Simulation summary

We ran DFT (LDA) on gamma-TeO₂ and found that its calculated smallest direct gap is 3.266 eV. In the lab, TeO2 (alpha-TeO2 (paratellurite), P41212) shows a smallest direct gap of 3.79 eV (powder, diffuse reflectance spectroscopy).